Computed values

DFT-LDA run on Sn2SbI in P-6m2, no. 187 (remark: doubtful: differences from other cells or methods may come from unequal k-meshes, smearings or other settings) finished: bulk elastic modulus = 39 GPa
r2SCAN meta-GGA run on rocksalt barium selenide in Fm-3m, no. 225 finished: bulk elastic modulus = 38 GPa [experiment: bulk modulus 43.4 GPa]
PBE+D3(BJ) run on β-silicon carbide (remark: without LO-TO splitting) finished: highest Γ-point phonon frequency = 795 cm-1 [experiment: highest zone-centre phonon 797.5 cm⁻¹ (3C (zinc blende), 292 K, FTIR reflectance)]
revPBE run on CuGeO2, 2D form (remark: doubtful) finished: near-Fermi-level density of states (DOS, window half-width ≈ 0.2 eV) = 0.234 states/eV per atom
rigid-ion Morse (force field) run on Sr2ZrSnO6 in P4/mbm, no. 127 finished: cell volume per atom = 14 A^3/atom
DFT (PBE) run on HfMoO5 in Pm, -4.5% uniaxial strain along [100], other dimensions held (remark: doubtful) finished: E(ε) − E(0) = 20.98 meV per atom
r2SCAN+D3(BJ)-ATM run on LuNaSSe in I41md, no. 109 finished: calculated minimum direct energy gap = 2.267 eV
AM05 run on PbGe7 in Pmm2, no. 25 finished: cell volume per atom = 25 A^3/atom
r2SCAN meta-GGA run on rocksalt rubidium bromide in Fm-3m, no. 225 finished: calculated minimum direct energy gap = 4.887 eV [experiment: band gap 7.7 eV (single crystal)]
DFT (PBEsol) run on CaCd2P2 in P-3m1, no. 164, under 6 GPa pressure finished: cell length a = 4.161 angstrom, lattice parameter c = 6.689 angstrom, mass per unit volume = 5.412 g cm⁻³, ⟨dNN⟩ = 2.614 angstrom [experiment: CaCd2P2 (CaAl2Si2 type, P-3m1) at ambient pressure: a = 4.277, c = 7.031 Å (X-ray diffraction), density 4.87 g/cm³ (X-ray density, X-ray diffraction)]
DFT (PBE) run on SmB5P in P4mm, no. 99, +2.4% [001] uniaxial strain finished: net magnetization = 0.8 μB/atom
DFT (PBEsol) run on ZrTiSi2 in Pmn21, -1% uniaxial strain along [001] finished: near-Fermi-level density of states (DOS, window half-width ≈ 0.2 eV) = 0.285 states/eV per atom, E(ε) − E(0) = 1.563 meV per atom, uniaxial stress (tension positive) = -2.857 GPa
DFT (PBEsol) run on TiNbO4 in I-4m2, no. 119, under biaxial strain of +2.4% in the (001) plane, other dimensions fixed finished: ⟨dNN⟩ = 2.009 angstrom, smallest first-neighbour distance of oxygen = 2.003 angstrom, distance from O to its farthest first-shell neighbor = 2.035 angstrom
r2SCAN meta-GGA run on CoNi2Cu2 in R3m, no. 160 finished: near-Fermi-level density of states (DOS, window half-width ≈ 0.2 eV) = 0.802 states/eV per atom, spin polarisation in the vicinity of the Fermi level = -60.51 %, maximum local spin moment = 1.911 Bohr magnetons
DFT (PBEsol) run on NbWSe4, 2D form, biaxially strained in plane by +1% finished: work function = 5.4 eV
DFT (PBEsol) run on Pb2TiZrO6 in Amm2, no. 38 finished: lowest optical phonon frequency at Γ (imaginary shown as negative) = -56.74 cm-1, orientationally averaged electronic relative permittivity εr,∞ = 6.678, zero-frequency electronic refractive index (directional average) = 2.584 [experiment: PbZr0.5Ti0.5O3 (alloy, P4mm): refractive index 2.54 (film, ellipsometry at 633 nm); PbZr0.5Ti0.5O3 (perovskite, P4mm): electronic permittivity 5.64 (film, spectroscopic ellipsometry)]
DFT-LDA run on InB7P8 in Pmm2, no. 25, under 3 GPa pressure finished: near-Fermi-level density of states (DOS, window half-width ≈ 0.4 eV) = 0.086 states/eV per atom
SevenNet-0+D3(BJ) (machine-learned potential) run on In2PAs in Pmn21, -0.5% uniaxial strain along [100] finished: E(ε) − E(0) = 0.135 meV per atom, uniaxial stress (tension positive) = -0.317 GPa
DFT (PBE) run on NbCo3 in Pm-3m, no. 221, constrained to the NbRu3 lattice finished: net magnetization = 0.4 μB/atom [experiment: unstrained NbCo3 (C15, Fd-3m): saturation moment per atom 0.128 μB]
DFT (PBE) run on La2SSe2 in P-6m2, no. 187 finished: E_f = -1.8 eV atom⁻¹
PET-OMat-S (machine-learned potential) run on alpha-germanium(IV) nitride, +1% (0001) biaxial strain finished: cell volume per atom = 13 A^3/atom
PBE+D3(BJ) run on Ta2Nb2Se5Te3 in P3m1, no. 156 finished: mass per unit volume = 8.036 g cm⁻³, ⟨dNN⟩ = 2.661 angstrom, cell length a = 3.483 angstrom, lattice parameter c = 26.07 angstrom, average distance from the Nb site to its 6 nearest neighbors = 2.647 angstrom
DFT (PBE) run on Fe5Co2PdNi2 in P4/mmm, no. 123 finished: cell volume per atom = 12 A^3/atom
MACE-MPA-0 (machine-learned potential) run on MoTe2, sheet, -1% biaxial strain in its plane (remark: without LO-TO splitting) finished: highest Γ-point phonon frequency = 272 cm-1